Relaxed structures from a DFT study of Bi on Ge's site in GeSe2 (I-42d)

They can include metastable forms and reference structures, such as a clean host or a free molecule. Learned potentials proposed many of the starting structures, and made any amorphous part.

A periodic cell (BiGe31Se64, charge +1), relaxed in r2SCAN+rVV10:
96
Lattice="0 -11.5864 -9.6418 -11.5864 0 -9.6418 11.5864 0 -9.6418" pbc="T T T"
Se -1.372 -10.092 -25.288
Ge -2.887 -8.694 -24.105
Se -4.327 -10.162 -22.93
Se 1.477 -10.107 -22.881
Se -1.45 -7.254 -22.892
Ge 2.9 -11.585 -21.688
Ge 2.936 -5.78 -21.639
Se -7.258 -10.188 -20.496
Se -1.455 -10.156 -20.496
Se 4.342 -10.146 -20.474
Se -4.331 -7.242 -20.518
Se 1.469 -7.228 -20.475
Se -1.429 -4.359 -20.509
Ge 0 -5.801 -19.285
Ge 5.811 -5.786 -19.245
Se 7.233 -10.156 -18.065
Se -4.357 -10.135 -18.077
Se 1.43 -10.146 -18.072
Se -7.237 -7.243 -18.149
Se -1.441 -7.245 -18.087
Se 4.37 -7.235 -18.052
Se -4.344 -4.353 -18.137
Se 1.418 -4.337 -18.072
Se -1.576 -1.557 -17.907
Se -9.919 -10.045 -17.805
Ge -5.801 -8.659 -16.919
Ge -0.007 -8.694 -16.872
Ge 5.805 -8.693 -16.863
Ge 5.79 -2.896 -16.859
Ge -11.496 -8.593 -16.753
Ge -0.034 -2.987 -16.788
Se -7.319 -10.056 -15.724
Se -1.476 -10.124 -15.677
Se 4.338 -10.134 -15.693
Se 1.43 -7.255 -15.655
Se 7.263 -7.254 -15.675
Se -4.373 -7.213 -15.706
Se -7.226 -4.392 -15.721
Se 4.337 -4.337 -15.67
Se -4.317 -1.516 -15.707
Se -1.477 -4.433 -15.596
Se 1.396 -1.496 -15.635
Se -10.105 -7.115 -15.542
Ge -2.942 -8.675 -14.509
Ge 2.903 -8.693 -14.483
Ge -8.629 -2.916 -14.515
Ge 2.902 -2.903 -14.453
Ge -8.675 -8.616 -14.394
Ge -2.907 -2.943 -14.432
Se -7.128 -1.479 -13.375
Se 1.505 -10.205 -13.299
Se -4.437 -10.091 -13.326
Se -1.503 -7.252 -13.264
Se 4.342 -7.256 -13.273
Se 1.462 -4.348 -13.252
Se 7.26 -4.339 -13.256
Se -1.466 -1.466 -13.268
Se 4.336 -1.428 -13.276
Se -7.196 -7.218 -13.194
Se -4.37 -4.355 -13.219
Se -10.062 -4.306 -13.22
Ge -8.578 -0.056 -12.166
Ge -3 -11.562 -12.146
Ge 2.904 -5.808 -12.072
Ge 8.7 -5.795 -12.066
Ge -2.897 -0.011 -12.057
Ge -2.916 -5.798 -12.027
Se -10.019 -1.604 -11.073
Se -1.6 -9.986 -11.05
Se 1.438 -7.244 -10.882
Se 4.346 -4.358 -10.883
Se 1.437 -1.44 -10.868
Se 7.238 -1.425 -10.863
Se -4.339 -7.238 -10.804
Se -1.45 -4.363 -10.845
Se -7.224 -4.334 -10.791
Se -4.341 -1.453 -10.845
Ge 0.018 -5.797 -9.659
Ge 5.801 -5.797 -9.696
Bi 0.036 -11.546 -9.645
Ge -5.78 -0.011 -9.642
Ge -0.004 -0.006 -9.646
Ge 5.786 -0.003 -9.635
Se 1.451 -4.349 -8.456
Se -1.366 -7.3 -8.447
Se -4.342 -4.328 -8.417
Se -1.435 -1.453 -8.428
Se 4.352 -1.465 -8.443
Se -7.228 -1.426 -8.411
Ge 5.798 -2.934 -7.275
Ge 0.008 -2.911 -7.239
Se -1.425 -4.347 -6.016
Se -4.338 -1.46 -6.03
Se 1.466 -1.482 -6.028
Ge -2.892 -2.908 -4.835
Se -1.493 -1.399 -3.647

A periodic cell (BiGe15Se32, charge -1), relaxed in r2SCAN+rVV10 with forces of up to 0.11 eV/Å left:
48
Lattice="-11.5864 0 0 0 -11.5864 0 -5.7932 -5.7932 9.6418" pbc="T T T"
Ge -5.788 -11.588 0.047
Ge -5.79 -5.779 0.017
Se -1.51 -1.404 1.106
Se -9.862 -9.958 1.198
Se -7.238 -7.253 1.183
Se -1.33 -7.237 1.166
Se -10.189 -4.297 1.171
Se -4.356 -4.316 1.209
Se -4.382 -10.141 1.292
Se -7.215 -1.427 1.293
Ge -11.395 -8.658 2.341
Ge -11.694 -2.825 2.301
Ge -5.806 -8.663 2.453
Ge -5.791 -2.903 2.462
Se -12.923 -10.129 3.42
Se -10.171 -12.993 3.453
Se -4.267 -7.236 3.547
Se -13.084 -4.317 3.531
Se -10.047 -7.169 3.624
Se -7.273 -4.322 3.634
Se -4.37 -13.083 3.737
Se -7.18 -10.045 3.804
Ge -14.338 -8.701 4.66
Ge -8.795 -2.848 4.729
Ge -8.659 -8.573 4.92
Ge -14.472 -2.948 4.877
Se -12.818 -7.229 5.706
Se -4.189 -10.2 5.817
Se -10.311 -4.304 5.797
Se -7.354 -12.942 5.891
Se -12.977 -13.115 6.064
Se -10.156 -10.024 6.071
Se -7.293 -7.044 6.133
Se -4.231 -4.523 6.072
Ge -14.267 -6.034 7.145
Ge -14.403 -11.575 7.165
Ge -8.736 -11.542 7.206
Ge -8.86 -5.556 7.206
Se -15.928 -12.98 8.311
Se -15.398 -7.652 8.314
Se -13.009 -16.023 8.396
Se -7.233 -10.123 8.37
Se -10.179 -7.161 8.385
Se -7.792 -15.538 8.451
Se -10.117 -12.995 8.471
Se -13.024 -10.141 8.454
Bi -5.656 -5.669 9.163
Ge -5.766 -11.552 9.559

A periodic cell (BiGe15Se32, atomic moments summing to 0.6 μB), relaxed in r2SCAN+rVV10 with forces of up to 0.14 eV/Å left:
48
Lattice="-11.5864 0 0 0 -11.5864 0 -5.7932 -5.7932 9.6418" pbc="T T T"
Ge -5.782 -0.054 0.036
Bi -11.523 -11.615 0.229
Se -9.811 -9.721 1.227
Se -7.196 -7.26 1.197
Se -1.371 -7.2 1.179
Se -10.155 -4.395 1.204
Se -4.351 -4.371 1.223
Se -4.347 -10.204 1.251
Se -1.692 -1.843 1.309
Se -7.222 -1.476 1.264
Ge -5.761 -8.697 2.417
Ge -11.422 -8.518 2.427
Ge -11.686 -3.095 2.475
Ge -5.799 -2.951 2.451
Se -12.869 -10.093 3.483
Se -10.213 -13.142 3.553
Se -4.268 -7.261 3.573
Se -7.262 -4.399 3.624
Se -4.365 -13.13 3.697
Se -7.19 -10.097 3.674
Se -10.058 -7.114 3.753
Se -13.046 -4.502 3.791
Ge -14.386 -8.727 4.718
Ge -8.715 -2.935 4.792
Ge -8.648 -8.652 4.862
Ge -14.489 -2.982 4.891
Se -7.268 -13.047 5.936
Se -4.239 -10.189 5.873
Se -13.005 -13.095 6.021
Se -10.114 -10.146 5.989
Se -12.947 -7.353 5.987
Se -10.177 -4.327 6.033
Se -7.233 -7.205 6.09
Se -4.314 -4.46 6.091
Ge -14.418 -11.583 7.165
Ge -8.685 -11.616 7.173
Ge -14.417 -5.94 7.209
Ge -8.713 -5.746 7.238
Se -15.899 -12.998 8.329
Se -7.202 -10.169 8.309
Se -13.008 -16.036 8.413
Se -7.306 -15.831 8.362
Se -10.099 -13.033 8.44
Se -12.993 -10.157 8.414
Se -15.762 -7.442 8.375
Se -10.1 -7.242 8.459
Ge -11.559 -11.599 9.629
Ge -5.764 -11.58 9.551

A periodic cell (BiGe15Se32, net moment 1 μB), relaxed in HSE06:
48
Lattice="-11.5864 0 0 0 -11.5864 0 -5.7932 -5.7932 9.6418" pbc="T T T"
Bi -11.554 -11.54 0.042
Ge -5.799 -11.602 0.069
Se -7.197 -7.277 1.2
Se -1.352 -7.266 1.205
Se -10.194 -4.359 1.198
Se -4.384 -4.353 1.202
Se -4.379 -10.176 1.3
Se -1.624 -1.669 1.309
Se -7.228 -1.47 1.262
Se -9.874 -9.897 1.389
Ge -11.684 -3.013 2.448
Ge -5.816 -2.944 2.445
Ge -5.77 -8.668 2.465
Ge -11.445 -8.575 2.485
Se -12.922 -10.095 3.547
Se -10.227 -13.097 3.551
Se -4.273 -7.245 3.605
Se -7.29 -4.358 3.623
Se -4.389 -13.13 3.701
Se -7.186 -10.054 3.746
Se -13.083 -4.449 3.691
Se -10.079 -7.135 3.757
Ge -14.408 -8.714 4.761
Ge -8.75 -2.896 4.773
Ge -8.666 -8.625 4.913
Ge -14.501 -2.975 4.866
Se -7.316 -12.992 5.917
Se -4.257 -10.173 5.94
Se -13.044 -13.096 6.014
Se -12.939 -7.308 5.954
Se -10.218 -4.308 5.965
Se -10.123 -10.099 6.054
Se -7.278 -7.169 6.144
Se -4.283 -4.453 6.1
Ge -14.451 -11.614 7.191
Ge -8.711 -11.595 7.209
Ge -14.372 -5.913 7.205
Ge -8.779 -5.691 7.223
Se -7.436 -15.72 8.32
Se -15.744 -7.424 8.328
Se -15.93 -13.018 8.375
Se -10.121 -13.03 8.447
Se -13.036 -10.185 8.426
Se -7.234 -10.184 8.391
Se -13.026 -16.009 8.454
Se -10.12 -7.177 8.48
Ge -11.585 -11.605 9.634
Ge -5.781 -11.6 9.598

A periodic cell (BiGe15Se32, net moment 1 μB), relaxed in HSE06:
48
Lattice="-11.5864 0 0 0 -11.5864 0 -5.7932 -5.7932 9.6418" pbc="T T T"
Bi -11.63 -11.516 0.563
Se -9.835 -9.566 1.119
Se -7.271 -7.294 1.103
Se -4.379 -4.41 1.114
Se -4.396 -10.122 1.209
Se -1.379 -7.142 1.217
Se -10.206 -4.335 1.211
Se -1.952 -2.26 1.242
Se -7.184 -1.446 1.226
Ge -5.743 -2.929 2.347
Ge -5.815 -8.642 2.386
Ge -11.39 -8.447 2.422
Ge -11.796 -3.191 2.533
Se -10.333 -13.159 3.528
Se -4.072 -13.197 3.46
Se -12.844 -10.02 3.492
Se -4.275 -7.228 3.493
Se -7.204 -4.283 3.607
Se -7.215 -10.007 3.7
Se -10.129 -7.039 3.828
Se -12.95 -4.626 4
Ge -2.875 -8.713 4.685
Ge -8.72 -14.438 4.754
Ge -8.658 -8.55 4.882
Ge -14.432 -3.064 4.93
Se -7.287 -12.916 5.848
Se -4.309 -10.21 5.801
Se -13.047 -13.064 6.011
Se -10.116 -10.04 6.012
Se -10.074 -4.303 6.039
Se -13.12 -7.364 6.062
Se -7.212 -7.178 6.139
Se -4.377 -4.372 6.141
Ge -14.489 -11.567 7.13
Ge -8.692 -11.516 7.162
Ge -14.549 -5.895 7.295
Ge -8.623 -5.673 7.302
Se -15.954 -12.983 8.307
Se -7.157 -10.116 8.314
Se -13.044 -16.005 8.381
Se -10.078 -12.981 8.387
Se -13.07 -10.163 8.388
Se -10.103 -7.164 8.419
Se -7.235 -15.794 8.466
Se -15.907 -7.266 8.582
Ge -11.585 -17.37 9.63
Ge -11.633 -11.624 9.571
Ge -5.768 -11.569 9.574

A periodic cell (BiGe15Se32, net moment 1 μB), relaxed in DD-RSH-CAM:
48
Lattice="-11.5864 0 0 0 -11.5864 0 -5.7932 -5.7932 9.6418" pbc="T T T"
Bi -11.558 -11.55 0.049
Ge -5.796 -11.602 0.062
Se -7.197 -7.265 1.206
Se -1.352 -7.259 1.204
Se -10.199 -4.362 1.201
Se -4.39 -4.354 1.211
Se -4.385 -10.172 1.293
Se -1.629 -1.677 1.313
Se -7.22 -1.468 1.257
Se -9.884 -9.894 1.382
Ge -5.817 -2.941 2.448
Ge -5.771 -8.664 2.462
Ge -11.451 -8.572 2.484
Ge -11.685 -3.016 2.451
Se -10.227 -13.105 3.554
Se -12.918 -10.091 3.554
Se -4.269 -7.255 3.605
Se -7.291 -4.355 3.622
Se -4.386 -13.133 3.698
Se -7.181 -10.05 3.741
Se -10.074 -7.142 3.747
Se -13.081 -4.447 3.694
Ge -14.408 -8.719 4.766
Ge -8.746 -2.893 4.775
Ge -8.662 -8.63 4.905
Ge -14.5 -2.972 4.864
Se -7.323 -12.996 5.93
Se -4.253 -10.177 5.943
Se -13.05 -13.098 6.022
Se -10.118 -10.098 6.049
Se -12.945 -7.311 5.96
Se -10.213 -4.306 5.962
Se -7.29 -7.166 6.137
Se -4.281 -4.449 6.092
Ge -14.453 -11.614 7.195
Ge -8.71 -11.588 7.211
Ge -14.374 -5.905 7.202
Ge -8.784 -5.69 7.221
Se -7.429 -15.731 8.319
Se -15.74 -7.417 8.329
Se -15.928 -13.019 8.377
Se -10.12 -13.021 8.445
Se -13.032 -10.192 8.428
Se -7.23 -10.185 8.393
Se -13.025 -16.01 8.453
Se -10.119 -7.179 8.476
Ge -11.582 -11.604 9.638
Ge -5.779 -11.601 9.596

A periodic cell (BiGe15Se32, net moment 1 μB), relaxed in DD-RSH-CAM:
48
Lattice="-11.5864 0 0 0 -11.5864 0 -5.7932 -5.7932 9.6418" pbc="T T T"
Bi -11.634 -11.52 0.568
Se -9.844 -9.566 1.119
Se -7.264 -7.293 1.105
Se -4.381 -4.414 1.11
Se -4.394 -10.121 1.212
Se -1.379 -7.14 1.22
Se -10.217 -4.334 1.208
Se -1.946 -2.256 1.25
Se -7.175 -1.448 1.228
Ge -5.739 -2.934 2.345
Ge -5.814 -8.643 2.385
Ge -11.394 -8.443 2.423
Ge -11.796 -3.19 2.537
Se -10.333 -13.162 3.533
Se -4.074 -13.201 3.463
Se -12.845 -10.011 3.497
Se -4.275 -7.232 3.493
Se -7.2 -4.274 3.612
Se -7.216 -10 3.699
Se -10.124 -7.044 3.824
Se -12.939 -4.624 4.012
Ge -2.878 -8.711 4.69
Ge -8.721 -14.438 4.756
Ge -8.657 -8.55 4.885
Ge -14.432 -3.068 4.927
Se -7.291 -12.917 5.845
Se -4.307 -10.21 5.801
Se -13.053 -13.068 6.007
Se -10.112 -10.04 6.013
Se -10.071 -4.303 6.039
Se -13.124 -7.369 6.072
Se -7.213 -7.177 6.136
Se -4.373 -4.373 6.136
Ge -14.489 -11.568 7.123
Ge -8.692 -11.519 7.158
Ge -14.552 -5.895 7.293
Ge -8.621 -5.672 7.296
Se -15.958 -12.972 8.302
Se -7.157 -10.126 8.305
Se -13.043 -16.015 8.379
Se -10.084 -12.974 8.383
Se -13.071 -10.169 8.383
Se -10.101 -7.152 8.421
Se -7.236 -15.794 8.457
Se -15.902 -7.267 8.582
Ge -11.583 -17.368 9.635
Ge -11.636 -11.623 9.569
Ge -5.774 -11.568 9.572

A periodic cell (BiGe15Se32, charge +1), relaxed in HSE06:
48
Lattice="-11.5864 0 0 0 -11.5864 0 -5.7932 -5.7932 9.6418" pbc="T T T"
Ge -11.6 -5.715 0.031
Ge -5.87 -0.106 0.05
Ge -5.761 -5.785 0.155
Se -4.477 -10.163 1.176
Se -9.941 -9.956 1.173
Se -1.369 -7.254 1.185
Se -7.253 -7.226 1.286
Se -10.171 -4.318 1.274
Se -7.274 -1.482 1.34
Se -1.432 -1.411 1.288
Se -4.385 -4.31 1.374
Ge -11.479 -8.689 2.346
Ge -5.845 -8.721 2.445
Ge -11.613 -2.864 2.466
Ge -5.852 -2.895 2.574
Se -13.02 -10.207 3.359
Se -4.307 -7.26 3.52
Se -10.093 -7.277 3.637
Se -10.158 -13.025 3.651
Se -13.049 -4.285 3.674
Se -4.382 -13.052 3.784
Se -7.163 -10.125 3.798
Se -7.279 -4.317 3.787
Ge -14.248 -8.606 4.511
Ge -14.503 -14.501 4.92
Ge -8.767 -14.45 4.914
Ge -8.703 -8.705 4.896
Se -12.731 -7.228 5.633
Se -4.261 -4.553 6.012
Se -13.065 -13.006 6.085
Se -7.327 -13.008 6.104
Se -10.154 -10.123 6.093
Se -4.048 -9.804 6.148
Se -7.373 -7.156 6.081
Se -10.251 -4.284 6.09
Ge -14.333 -6.144 6.928
Ge -8.724 -11.548 7.315
Ge -8.825 -5.73 7.282
Ge -14.363 -11.55 7.389
Se -15.81 -7.943 7.699
Se -15.977 -12.911 8.382
Se -13.291 -16.275 8.458
Se -7.436 -15.85 8.486
Se -7.276 -10.091 8.493
Se -10.176 -7.255 8.48
Se -10.126 -12.982 8.558
Se -12.969 -10.116 8.6
Bi -17.136 -5.892 9.354

A periodic cell (BiGe15Se32, atomic moments summing to 0.7 μB), relaxed in HSE06:
48
Lattice="-11.5864 0 0 0 -11.5864 0 -5.7932 -5.7932 9.6418" pbc="T T T"
Bi -11.556 -11.548 0.046
Ge -5.797 -11.604 0.064
Se -7.198 -7.267 1.205
Se -1.354 -7.26 1.204
Se -10.199 -4.36 1.202
Se -4.388 -4.356 1.208
Se -4.383 -10.174 1.294
Se -1.629 -1.671 1.315
Se -7.223 -1.47 1.26
Se -9.883 -9.897 1.387
Ge -5.816 -2.943 2.448
Ge -5.768 -8.663 2.461
Ge -11.451 -8.571 2.485
Ge -11.687 -3.012 2.452
Se -10.226 -13.104 3.556
Se -12.918 -10.091 3.554
Se -4.269 -7.252 3.606
Se -7.289 -4.359 3.622
Se -4.386 -13.133 3.7
Se -7.18 -10.05 3.739
Se -13.082 -4.448 3.694
Se -10.077 -7.139 3.751
Ge -14.407 -8.717 4.766
Ge -8.745 -2.896 4.774
Ge -8.661 -8.627 4.905
Ge -14.5 -2.973 4.866
Se -7.32 -12.996 5.927
Se -4.255 -10.176 5.943
Se -13.048 -13.098 6.021
Se -10.118 -10.098 6.047
Se -12.942 -7.308 5.957
Se -10.216 -4.305 5.962
Se -7.288 -7.164 6.139
Se -4.284 -4.45 6.093
Ge -14.453 -11.615 7.195
Ge -8.71 -11.589 7.209
Ge -14.374 -5.906 7.201
Ge -8.785 -5.688 7.223
Se -7.43 -15.726 8.318
Se -15.74 -7.421 8.325
Se -15.928 -13.021 8.377
Se -10.119 -13.024 8.443
Se -13.032 -10.191 8.427
Se -7.23 -10.185 8.392
Se -13.025 -16.01 8.454
Se -10.118 -7.18 8.478
Ge -11.583 -11.606 9.636
Ge -5.78 -11.601 9.596

A periodic cell (BiGe15Se32, charge -1), relaxed in HSE06:
48
Lattice="-11.5864 0 0 0 -11.5864 0 -5.7932 -5.7932 9.6418" pbc="T T T"
Ge -5.799 -11.599 0.034
Ge -5.787 -5.789 0
Bi -11.59 -11.561 0.54
Se -9.726 -9.517 1.131
Se -7.248 -7.285 1.123
Se -4.337 -4.292 1.137
Se -1.859 -2.027 1.14
Se -4.391 -10.144 1.243
Se -1.345 -7.195 1.191
Se -10.245 -4.383 1.202
Se -7.224 -1.468 1.229
Ge -5.812 -8.657 2.406
Ge -11.325 -8.461 2.394
Ge -11.851 -3.103 2.4
Ge -5.789 -2.925 2.409
Se -10.336 -13.171 3.493
Se -12.824 -10.014 3.452
Se -4.267 -7.235 3.494
Se -7.301 -4.359 3.523
Se -4.411 -13.155 3.753
Se -7.184 -10.013 3.756
Se -10.128 -7.063 3.868
Se -13.052 -4.513 3.862
Ge -2.808 -8.689 4.667
Ge -8.772 -2.914 4.696
Ge -8.671 -8.586 4.915
Ge -14.513 -3 4.91
Se -7.348 -13.002 5.826
Se -4.233 -10.144 5.844
Se -13.061 -13.069 6.006
Se -10.129 -10.094 6.016
Se -13.044 -7.309 5.999
Se -10.122 -4.322 6.029
Se -7.233 -7.201 6.164
Se -4.361 -4.402 6.151
Ge -8.728 -11.619 7.146
Ge -14.45 -11.553 7.158
Ge -14.511 -5.912 7.267
Ge -8.657 -5.685 7.292
Se -15.937 -12.981 8.281
Se -7.23 -10.199 8.268
Se -13.028 -16.032 8.398
Se -10.131 -13.019 8.427
Se -13.033 -10.153 8.424
Se -10.115 -7.163 8.441
Se -7.267 -15.842 8.48
Se -15.878 -7.291 8.519
Ge -5.79 -11.582 9.529

A periodic cell (BiGe15Se32, atomic moments summing to 0.7 μB), relaxed in HSE06 with forces of up to 0.10 eV/Å left:
48
Lattice="-11.5864 0 0 0 -11.5864 0 -5.7932 -5.7932 9.6418" pbc="T T T"
Bi -11.632 -11.515 0.567
Se -9.836 -9.567 1.12
Se -7.265 -7.295 1.1
Se -4.385 -4.407 1.117
Se -4.399 -10.121 1.204
Se -1.37 -7.144 1.216
Se -10.208 -4.338 1.209
Se -1.949 -2.268 1.241
Se -7.188 -1.447 1.223
Ge -5.749 -2.927 2.347
Ge -5.814 -8.643 2.386
Ge -11.386 -8.449 2.426
Ge -11.793 -3.195 2.536
Se -10.336 -13.158 3.524
Se -4.07 -13.209 3.457
Se -12.843 -10.02 3.492
Se -4.275 -7.231 3.493
Se -7.205 -4.285 3.606
Se -7.214 -10.004 3.701
Se -10.129 -7.037 3.83
Se -12.952 -4.624 4
Ge -2.873 -8.712 4.683
Ge -8.723 -2.851 4.745
Ge -8.658 -8.548 4.879
Ge -14.43 -3.062 4.935
Se -7.3 -12.916 5.85
Se -4.302 -10.209 5.801
Se -13.046 -13.063 6.016
Se -10.107 -10.04 6.013
Se -10.069 -4.302 6.034
Se -13.123 -7.359 6.058
Se -7.215 -7.179 6.139
Se -4.378 -4.37 6.141
Ge -14.489 -11.568 7.133
Ge -8.69 -11.513 7.171
Ge -14.55 -5.891 7.293
Ge -8.624 -5.675 7.3
Se -15.952 -12.987 8.309
Se -7.157 -10.11 8.32
Se -13.047 -16.004 8.383
Se -10.076 -12.984 8.387
Se -13.068 -10.164 8.388
Se -10.102 -7.16 8.423
Se -7.236 -15.801 8.467
Se -15.911 -7.255 8.582
Ge -11.63 -11.625 9.567
Ge -5.768 -11.569 9.57
Ge -11.589 -5.785 9.63

A periodic cell (BiGe15Se32, charge +1), relaxed in DD-RSH-CAM with forces of up to 0.11 eV/Å left:
48
Lattice="-11.5864 0 0 0 -11.5864 0 -5.7932 -5.7932 9.6418" pbc="T T T"
Ge -0.019 -5.715 0.033
Ge -5.758 -5.787 0.143
Ge -5.867 -0.109 0.051
Se -4.504 -10.162 1.174
Se -9.963 -9.948 1.185
Se -1.351 -7.247 1.186
Se -7.215 -7.23 1.278
Se -10.218 -4.309 1.276
Se -7.243 -1.493 1.335
Se -1.435 -1.427 1.325
Se -4.418 -4.319 1.375
Ge -11.483 -8.678 2.344
Ge -5.838 -8.72 2.442
Ge -11.617 -2.862 2.488
Ge -5.853 -2.901 2.574
Se -13.008 -10.179 3.364
Se -4.299 -7.29 3.517
Se -10.094 -7.299 3.634
Se -10.158 -13.047 3.663
Se -13.044 -4.263 3.694
Se -4.385 -13.09 3.785
Se -7.163 -10.093 3.79
Se -7.284 -4.295 3.782
Ge -14.243 -8.605 4.51
Ge -14.506 -14.505 4.924
Ge -8.766 -14.453 4.913
Ge -8.699 -8.699 4.89
Se -12.757 -7.223 5.63
Se -4.238 -4.554 6.014
Se -13.101 -12.987 6.07
Se -7.361 -13.008 6.108
Se -10.121 -10.127 6.077
Se -4.023 -9.794 6.144
Se -7.396 -7.158 6.076
Se -10.221 -4.288 6.087
Ge -14.329 -6.14 6.926
Ge -8.725 -11.543 7.313
Ge -8.823 -5.733 7.276
Ge -14.362 -11.543 7.394
Se -15.792 -7.938 7.682
Se -15.974 -12.874 8.384
Se -13.29 -16.31 8.465
Se -7.437 -15.874 8.47
Se -7.269 -10.117 8.485
Se -10.176 -7.227 8.476
Se -10.121 -12.958 8.553
Se -12.962 -10.135 8.595
Bi -17.153 -5.902 9.385

A periodic cell (BiGe15Se32, atomic moments summing to 0.7 μB), relaxed in DD-RSH-CAM:
48
Lattice="-11.5864 0 0 0 -11.5864 0 -5.7932 -5.7932 9.6418" pbc="T T T"
Bi -11.555 -11.543 0.041
Ge -5.798 -11.604 0.073
Se -7.167 -7.274 1.204
Se -1.326 -7.265 1.204
Se -10.225 -4.358 1.199
Se -4.416 -4.359 1.208
Se -4.409 -10.176 1.302
Se -1.606 -1.681 1.322
Se -7.202 -1.473 1.257
Se -9.899 -9.889 1.403
Ge -5.816 -2.942 2.442
Ge -5.769 -8.667 2.465
Ge -11.445 -8.564 2.49
Ge -11.686 -3.018 2.454
Se -12.919 -10.059 3.55
Se -10.226 -13.135 3.556
Se -4.268 -7.281 3.604
Se -7.29 -4.323 3.621
Se -4.384 -13.165 3.698
Se -7.184 -10.018 3.749
Se -13.08 -4.424 3.698
Se -10.077 -7.16 3.763
Ge -14.403 -8.713 4.767
Ge -8.751 -2.899 4.779
Ge -8.665 -8.622 4.916
Ge -14.501 -2.978 4.867
Se -7.345 -12.997 5.921
Se -4.23 -10.17 5.94
Se -13.075 -13.101 6.017
Se -12.961 -7.309 5.953
Se -10.202 -4.311 5.956
Se -10.095 -10.097 6.05
Se -7.31 -7.165 6.148
Se -4.257 -4.454 6.096
Ge -14.452 -11.613 7.185
Ge -8.711 -11.592 7.202
Ge -14.367 -5.909 7.194
Ge -8.789 -5.686 7.214
Se -7.445 -15.743 8.304
Se -15.731 -7.402 8.311
Se -15.926 -12.982 8.376
Se -10.12 -12.993 8.442
Se -13.033 -10.221 8.422
Se -7.233 -10.22 8.392
Se -13.023 -16.044 8.455
Se -10.119 -7.142 8.48
Ge -11.585 -11.607 9.636
Ge -5.781 -11.601 9.602

A periodic cell (BiGe15Se32, charge -1), relaxed in DD-RSH-CAM:
48
Lattice="-11.5864 0 0 0 -11.5864 0 -5.7932 -5.7932 9.6418" pbc="T T T"
Ge -5.799 -11.597 0.028
Bi -11.592 -11.557 0.514
Se -9.757 -9.499 1.133
Se -7.213 -7.267 1.142
Se -1.825 -2.05 1.144
Se -4.424 -10.143 1.242
Se -1.331 -7.192 1.195
Se -10.258 -4.389 1.205
Se -4.374 -4.313 1.153
Se -7.188 -1.468 1.227
Ge -5.8 -8.649 2.409
Ge -11.329 -8.449 2.396
Ge -11.846 -3.12 2.404
Ge -5.796 -2.932 2.413
Se -10.346 -13.211 3.504
Se -12.82 -9.978 3.46
Se -4.251 -7.268 3.501
Se -7.319 -4.324 3.529
Se -4.408 -13.184 3.739
Se -7.184 -9.979 3.743
Se -10.133 -7.08 3.872
Se -13.047 -4.496 3.874
Ge -14.385 -8.692 4.681
Ge -8.784 -2.913 4.712
Ge -8.672 -8.58 4.905
Ge -14.515 -3.003 4.9
Se -7.372 -13.003 5.829
Se -4.213 -10.148 5.84
Se -13.084 -13.08 6.001
Se -10.102 -10.089 6.006
Se -13.062 -7.305 6.005
Se -10.112 -4.333 6.024
Se -7.269 -7.205 6.17
Se -4.322 -4.402 6.154
Ge -14.456 -11.565 7.14
Ge -8.719 -11.604 7.136
Ge -14.5 -5.91 7.271
Ge -8.667 -5.685 7.288
Se -15.938 -12.943 8.292
Se -7.23 -10.225 8.281
Se -13.027 -16.05 8.403
Se -10.126 -12.973 8.417
Se -13.037 -10.199 8.411
Se -7.276 -15.854 8.452
Se -15.867 -7.281 8.502
Se -10.108 -7.138 8.452
Ge -5.794 -11.581 9.545
Ge -11.582 -11.584 9.635

A periodic cell (BiGe15Se32, atomic moments summing to 0.7 μB), relaxed in DD-RSH-CAM:
48
Lattice="-11.5864 0 0 0 -11.5864 0 -5.7932 -5.7932 9.6418" pbc="T T T"
Bi -11.642 -11.505 0.54
Se -9.881 -9.57 1.127
Se -7.233 -7.287 1.112
Se -4.409 -4.414 1.115
Se -4.418 -10.122 1.216
Se -1.358 -7.137 1.218
Se -10.248 -4.332 1.204
Se -7.152 -1.45 1.224
Se -1.927 -2.259 1.283
Ge -5.746 -2.938 2.343
Ge -5.806 -8.64 2.386
Ge -11.399 -8.436 2.426
Ge -11.799 -3.202 2.55
Se -10.343 -13.196 3.543
Se -4.066 -13.245 3.452
Se -12.841 -9.983 3.501
Se -4.268 -7.265 3.502
Se -7.206 -4.244 3.617
Se -7.216 -9.968 3.693
Se -10.121 -7.066 3.821
Se -12.933 -4.613 4.026
Ge -2.866 -8.714 4.699
Ge -8.729 -14.435 4.759
Ge -8.654 -8.546 4.885
Ge -14.429 -3.078 4.927
Se -7.328 -12.912 5.847
Se -4.277 -10.213 5.801
Se -13.079 -13.078 6.007
Se -10.088 -10.031 6.009
Se -10.055 -4.308 6.027
Se -13.137 -7.366 6.069
Se -7.239 -7.175 6.141
Se -4.349 -4.38 6.134
Ge -14.489 -11.575 7.12
Ge -8.696 -11.511 7.155
Ge -14.54 -5.891 7.285
Ge -8.624 -5.665 7.287
Se -15.955 -12.948 8.306
Se -7.166 -10.154 8.312
Se -13.036 -16.043 8.383
Se -7.237 -15.802 8.428
Se -10.087 -12.946 8.377
Se -13.066 -10.204 8.376
Se -10.091 -7.118 8.429
Se -15.895 -7.228 8.57
Ge -11.58 -17.368 9.64
Ge -11.631 -11.624 9.568
Ge -5.777 -11.568 9.571
